Calculated properties

α-berlinite (aluminium orthophosphate), -2% biaxial strain in the (0001) plane by PET-MAD-S 1.6+D3(BJ) (machine-learned potential) → volume 12.2 Å^3/atom; vs measured: unstrained AlPO4 (P3121): volume 12.89 Å³/atom (diffraction)
FeCo2B (space group Pnma, No. 62) by DFT-PBE → ΔEf -0.22 eV atom⁻¹
2H-elemental silicon, +1.2% uniaxial strain along [1-100] by DFT-PBE → lowest q = 0 optical phonon frequency ν_opt (minus sign if imaginary) 101.5 cm-1
ordered GaSe0.5S0.5 (space group R3m, No. 160) by PBE+D3(BJ) (remark: without LO-TO splitting) → highest Γ-point phonon frequency 331 cm-1; vs measured: GaSe0.5S0.5 (alloy, layered hexagonal, P63/mmc): highest zone-centre phonon 340 cm⁻¹ (Raman spectroscopy)